First-principles data

| crystal | space group | system | functional | remark | result | expt. |
|---|---|---|---|---|---|---|
| orthorhombic CsCuF5 | Immm | - | PET-MAD-S 1.6 (machine-learned potential) | without LO-TO splitting | top optical phonon 671 cm⁻¹ | - |
| hexagonal BaIn2P2 | P63/mmc | - | r2SCAN | - | density 5.065 g/cm³; mean distance to the nearest neighbour 2.770 Å; lattice constant a 4.197 Å; lattice constant c 18.43 Å; mean distance from the Ba site to its 6 nearest neighbours 3.220 Å | - |
| rhombohedral In2N7Sc3Y2 | R3m | -1.5% biaxial strain in the (0001) plane | HSE06 | without LO-TO splitting | top optical phonon 661 cm⁻¹ | - |
| monoclinic Ca2O3Zn | Cc | - | r²SCAN+D4 | - | mean electron mass 0.41 electron masses | - |
| ZrIrCoAl | F-43m | - | r2SCAN | - | lowest optical phonon at the zone centre (negative if imaginary) 166.1 cm⁻¹ | - |
| rhombohedral K3PS3 | R3m | - | TPSS | doubtful | mean electron mass 1.12 electron masses | - |
| tetragonal Au3MgZr2 | P4/mmm | - | PET-OMAD-S (machine-learned potential) | - | energy of formation -0.6 eV per atom | - |
| tetragonal BaCa2MgO | P4/mmm | - | MACE-MPA-0 (machine-learned potential) | - | bulk modulus 32 GPa | - |
| rhombohedral F6NiSn | R-3 | -1% uniaxial strain along [0001] | PBEsol | - | net moment 0.2 μB per atom | - |
| Th2NAsO | P3m1 | +1.5% biaxial strain in the (0001) plane | SCAN+rVV10 | - | volume 20 Å³ per atom | - |
| tetragonal AsGd5Sb4 | I4/mmm | - | MACE-MPA-0 (machine-learned potential) | without LO-TO splitting | top optical phonon 163 cm⁻¹ | - |
| tetragonal Cu2InNi | P4/mmm | - | r²SCAN+rVV10 | - | energy of formation 0.0 eV per atom | - |
| tetragonal CoNiRuSc3 | I4/mmm | - | PBEsol | - | density of states within about 0.4 eV of the Fermi level 0.460 states/eV per atom; shear modulus (Hill average) 63.82 GPa; Young's modulus (Hill average) 165.6 GPa; highest zone-centre vibration of the computed cell 312.0 cm⁻¹; energy of mixing from Sc3Ru2Ni and Sc3Co2Ni in the P4/mmm structure -11.26 meV/atom; Poisson's ratio (Hill average) 0.298 | - |
| rhombohedral HgTe2Zn | R3m | - | r2SCAN | - | lattice constant a 4.479 Å; lattice constant c 44.13 Å; density 6.771 g/cm³; mean distance to the nearest neighbour 2.715 Å | - |
| AgScSe2 | R-3m | - | LDA | - | theoretical smallest direct gap 0.840 eV | - |
| Cu2CdSiSe4 | I-42m | - | LDA | - | lowest optical phonon at the zone centre (negative if imaginary) 47.30 cm⁻¹ | - |
| trigonal CdF6LiRb | P312 | - | PBEsol | doubtful: a missing or small moment may come from starting with too little spin, or none | lowest optical phonon at the zone centre (negative if imaginary) 64.79 cm⁻¹ | - |
| Bi2OS2 | P4/nmm | - | HSE06+D3 | - | theoretical band gap 1.2 eV | optical gap 0.99 eV (from a Tauc plot that assumes a direct transition, at an unstated temperature, by diffuse reflectance, on a powder) |
| monoclinic Al3As3InSb | Pm | - | HSE06 | - | theoretical smallest direct gap 1.367 eV | - |
| orthorhombic AlTi | Pnma | - | AM05 | doubtful: it includes the strain energy of another functional's geometry | energy of formation -0.4 eV per atom | AlTi (P4/mmm): formation enthalpy -73 kJ/mol |
| orthorhombic InSiSr2 | Amm2 | - | HSE06 | without LO-TO splitting | top optical phonon 237 cm⁻¹ | - |
| SrMg4S5 | C2/m | - | r2SCAN | - | lowest optical phonon at the zone centre (negative if imaginary) 100.6 cm⁻¹; mean electronic relative permittivity 4.885; long-wavelength refractive index (mean over directions) 2.210 | - |
| orthorhombic AlGaHgSc | Pmmm | - | AM05 | - | density of states within about 0.2 eV of the Fermi level 0.333 states/eV per atom; mean Fermi velocity 7.639 10⁵ m/s | - |
| Mn6N | P-31m | +1.6% biaxial strain in the (0001) plane | r²SCAN+rVV10 | - | density of states within about 0.2 eV of the Fermi level 1.022 states/eV per atom; energy relative to the unstrained cell 8.122 meV/atom; mean in-plane stress, positive in tension 8.011 GPa | - |
| rock-salt NaBr | Fm-3m | +2% uniaxial strain along [110], other dimensions held | GW (G0W0 from PBE) | - | theoretical band gap 6.7 eV | unstrained NaBr (NaCl structure, Fm-3m): band gap 7.5 eV (approximate value) |
| trigonal Al3AsSb2 | P3m1 | -1.6% biaxial strain in the (0001) plane | WC | - | theoretical smallest direct gap 0.429 eV | - |
| tetragonal GaPt2SbZr2 | I-42d | - | r²SCAN+rVV10 | - | energy of formation -1.1 eV per atom | - |
| rhombohedral InS2Y | R-3m | - | r2SCAN | - | mean electron mass 1.06 electron masses | - |
| tetragonal Ag2BaS2 | I4/mmm | - | r2SCAN | - | bulk modulus 59 GPa | - |
| tetragonal AsLa2Te | P4/mmm | - | AM05 | - | density of states within about 0.2 eV of the Fermi level 0.441 states/eV per atom; mean Fermi velocity 6.082 10⁵ m/s | - |
| monoclinic C4Ti3Zr3 | C2 | - | PET-OMAD-S (machine-learned potential) | without LO-TO splitting | top optical phonon 667 cm⁻¹ | - |
| monoclinic CO8Si3 | C2 | - | PBEsol | - | bulk modulus 58 GPa | - |